Computed values

With PBE, we obtain for YSc (space group P-6m2) (-0.75% uniaxial strain along [0001]) a density of states within about 0.2 eV of the Fermi energy of 1.864 states/eV per atom and an average Fermi velocity of 2.668 10⁵ m/s.

With PBEsol, we obtain for GaB2P3 (space group Cmc2_1) ((100) in-plane biaxial strain of -1.2%) a strain energy of 4.687 meV per atom and an average in-plane stress (tensile positive) of -4.231 GPa.

Calculations on Sn2SSe2Te (space group P3m1) (+2% biaxial strain in the (0001) plane, other dimensions held) with PBEsol+D3(BJ) yield a computed bandgap of 0.00 eV.

With PBE, we obtain for TlSn3N (space group Pm-3m) an atomic volume of 23.6 Å^3/atom.

Calculations on Mo3WN4 (space group P-3m1) with PET-OMAD-S (machine-learned potential) (remark: without LO-TO splitting) yield an ω_max(Γ) of 619 cm-1.

Calculations on xanthoconite Ag3AsS3 (uniaxial strain ε = -1% along [001]) with r2SCAN yield an atomic volume of 21.7 Å^3/atom. Experiment gives unstrained Ag3AsS3 (C2/c) a volume of 21.45 Å³/atom (diffraction).

Calculations on SnPtS2Se2 (space group P2/m) with rev-vdW-DF2 (remark: doubtful: it includes the strain energy of another functional's geometry) yield a formation energy per atom of -0.46 eV/atom.

Calculations on Ta2V3CN4 (space group Cm) with PBEsol yield a density of states within about 0.2 eV of the Fermi energy of 0.455 states/eV per atom.

With PET-OMAD-S (machine-learned potential), we obtain for α-Bi2Mg3 (space group P-3m1) a B0 of 39 GPa. Measurements on it find a bulk modulus of 37 GPa (trigonal CaAl2Si2-type, 300 K, equation of state fit to powder XRD).

With PET-OMAD-S+D3(BJ) (machine-learned potential), we obtain for HfCl4 (space group P2/c) (uniaxial strain ε = +0.5% along [001]) an atomic volume of 25.5 Å^3/atom. Experimentally, unstrained HfCl4 (P2/c) has a volume of 27.35 Å³/atom (diffraction).

With GFN1-xTB (tight binding), we obtain for NiSi2 (space group Fm-3m) (shear strain of +1.8% between the [001] and [110] directions) a lowest ω_opt(Γ) (< 0 if imaginary) of 174.1 cm-1.

With r2SCAN, we obtain for an ultrathin sheet of ScGeBiS4 (remark: doubtful) a conduction band minimum below the vacuum level of 5.36 eV.

Calculations on cubic InN ((001) in-plane biaxial strain of -3%) with PBE yield a strain energy of 12.93 meV per atom and an average in-plane stress (tensile positive) of -4.358 GPa.

With r2SCAN, we obtain for Al2GaYN4 (space group P-42m) an atomic volume of 12.5 Å^3/atom.

Calculations on Co2PdFe (space group I4/mmm) ((001) in-plane biaxial strain of -2.4%) with r2SCAN yield an atomic volume of 12.1 Å^3/atom.

With HSE06@PBE, we obtain for an ultrathin sheet of BN (+1.5% equibiaxial in-plane strain) a computed bandgap of 5.68 eV.

With LDA, we obtain for GeSi2 (space group P3m1) a me* of 0.26 m_e.

With rev-vdW-DF2, we obtain for MoSnSe4 (space group P2/m) a mean distance between the selenium site and the 3 closest atoms of 2.675 angstrom.

With PBE, we obtain for Ag2Mn3Ge3 (space group Pn-3m) a magnetic moment per atom of 0.37 μB per atom.

With r²SCAN0, we obtain for GaSc7N8 (space group C2/m) a computed min. direct gap of 3.081 eV.

Calculations on Mo2W2S7Se (space group Cm) (uniaxial [001] strain of +1%, laterally clamped) with PBE+D3(BJ) yield a strain energy of 1.104 meV per atom and an axial stress under uniaxial loading (tensile positive) of 2.259 GPa.

Calculations on Co4GeSi3 (space group R3) (external pressure of 1.5 GPa) with PET-OMAD-S (machine-learned potential) (remark: without LO-TO splitting) yield an ω_max(Γ) of 425 cm-1.

Calculations on FeBi2ScO6 (space group R3) ((0001) in-plane biaxial strain of +3%) with SevenNet-l3i5 (machine-learned potential) yield a strain energy of 18.89 meV per atom and an average in-plane stress (tensile positive) of 7.233 GPa.

Calculations on NaLaZn2Cd2P4 (space group Pm) (+1% uniaxial strain along [010]) with CHGNet 0.3.0 (machine-learned potential) yield an atomic volume of 21.9 Å^3/atom.

With PBE, we obtain for TiZr4HfN6 (space group Cm) a shortest Zr–X distance (X in the first shell) of 2.256 angstrom and a largest Zr–ligand distance in the first coordination shell of 2.335 angstrom.

With PBEsol, we obtain for Ti2PbBaO6 (space group I4mm) a formation energy per atom of -2.77 eV/atom.

With EAM (force field), we obtain for beta-TiPt (remark: doubtful: the cell is unstable against strain in DFT) a G_VRH of 27.62 GPa, a Young's modulus E in the Hill approximation of 78.60 GPa, a C11 of 173.5 GPa, a C12 of 167.7 GPa and a C44 of 78.65 GPa.

Calculations on AlGa2N3 (space group P6_3mc) (shear strain of +1.12% between the [0001] and [11-20] directions) with PBE0@PBE yield a computed min. direct gap of 4.502 eV. Experimentally, AlGa2N3 (alloy, P63mc) has a band gap of 4.09 eV (film, photoluminescence peak).

With r2SCAN, we obtain for CuPt-ordered GaAlAs2 (space group R3m) (at 1 GPa) a lowest ω_opt(Γ) (< 0 if imaginary) of 67.28 cm-1.

Calculations on Pb2CGe (space group P3m1) with PBEsol yield a density of states within about 0.2 eV of the Fermi energy of 0.366 states/eV per atom.

With PBEsol, we obtain for 33R-SiC (uniaxial [0001] strain of +1.6%, laterally clamped) a me* of 0.50 m_e. When unstrained SiC (phase not stated) is measured, the electron mass is 0.6 m_e (mean value).

With PBEsol, we obtain for Ga4Na (space group I4/mmm) (uniaxial strain ε = -0.5% along [001]) an atomic volume of 19.9 Å^3/atom. In the lab, unstrained Ga4Na (I4/mmm) shows a volume of 20.17 Å³/atom (diffraction).